At the HSE level, Sb<sub>S</sub> in Rb<sub>2</sub>Zn<sub>3</sub>S<sub>4</sub> (Ibam) (1/16 substitution) shows a computed max. energy gap near E<sub>F</sub> of 1.554 eV, a computed highest occupied to lowest unoccupied eigenvalue gap of 1.390 eV, a net spin magnetisation per cell of 1 Bohr magnetons and a largest on-site spin moment of 0.331 Bohr magnetons.
At the HSE level, blue gold (AuIn<sub>2</sub>) shows a computed E<sub>g</sub> of 0.00 eV. Experiment gives AuIn2 (Fm-3m) a band gap of 0 eV (a metal, no gap).
At the r²SCAN+SOC level, a (100) slab of YScAs (P4/nmm) (12.2 Å thick film) shows an electron work function of 3.41 eV.
At the HISS+SOC level, Li<sub>2</sub>ZrCoCu<sub>2</sub>Al<sub>3</sub> (Amm2) shows an electronic DOS in a window of about ±0.4 eV centered on the Fermi energy of 0.371 states/eV per atom.
According to HSE12, a two-dimensional (2D) nanosheet of ScSiSe<sub>3</sub> (R-3) (layer count 1) has a computed direct gap E<sub>g</sub>,dir of 2.551 eV and a harmonic mean of the directional hole effective masses of 0.296 mₑ.
At the GGA-PBEsol level, Cd8SeS3Te4 (Pm) shows an average distance d<sub>avg</sub> from Se to the 4 nearest atoms of 2.668 Å and an average distance d<sub>avg</sub> from S to the 4 nearest atoms of 2.585 Å.
According to HISS+SOC, a (010) slab of MgCd<sub>2</sub>Zn<sub>2</sub>S<sub>5</sub> (Cm) (3.9 Å thick film) has a computed E<sub>g</sub> of 4.11 eV.
At the r²SCAN level, C<sub>P</sub> in Hf<sub>4</sub>FeP (P4/mcc) (1/4 substitution) shows a cell parameter a of 6.162 Å, a c-axis length of 5.567 Å, a ⟨d⟩ from the doped site to its 10 NNs of 2.678 Å and a relative change in mean atomic volume of -2.192 %.